First-principles data

When Ca<sub>3</sub>GeO<sub>5</sub> (P-43m) is calculated with HSE12, the cell volume per atom is 14.3 Å³ per atom.
We ran PET-OMat-S (machine-learned potential) on Pd<sub>4</sub>Mg<sub>3</sub>Al (I4/mmm) and found that its cell volume per atom is 15.7 Å³ per atom.
We ran PBEsol on Sn5PbSiO8 (Imm2) and found that its cell volume per atom is 18.3 Å³ per atom.
When GaAl<sub>4</sub>As<sub>4</sub>Sb (I-4m2) is calculated with PBEsol, the cell volume per atom is 24.1 Å³ per atom.
When PtSe2 (Fd-3m) is calculated with r²SCAN, the cell volume per atom is 23.9 Å³ per atom. As measured, PtSe2 (P-3m1) has a volume of 20.18 Å³/atom (diffraction).
We ran MACE-MPA-0 (machine-learned potential) on WMn<sub>2</sub>Pt (P4/mmm) and found that its cell volume per atom is 13.8 Å³ per atom.
When Sc<sub>5</sub>YO<sub>9</sub> (P3m1) is calculated with PET-OMAD-S+D3(BJ) (machine-learned potential), the cell volume per atom is 11.0 Å³ per atom.
When Cd<sub>2</sub>HgSe<sub>2</sub>Te (Cm) is calculated with PET-OMAD-S (machine-learned potential), the cell volume per atom is 30.3 Å³ per atom.